{"compound": "iridium triantimonide", "space_group": "Im-3, cubic", "method": "PBE0", "E_form [eV per atom]": -0.53, "experiment": "formation enthalpy = -182 kJ/mol (powder, high-temperature direct synthesis calorimetry)"}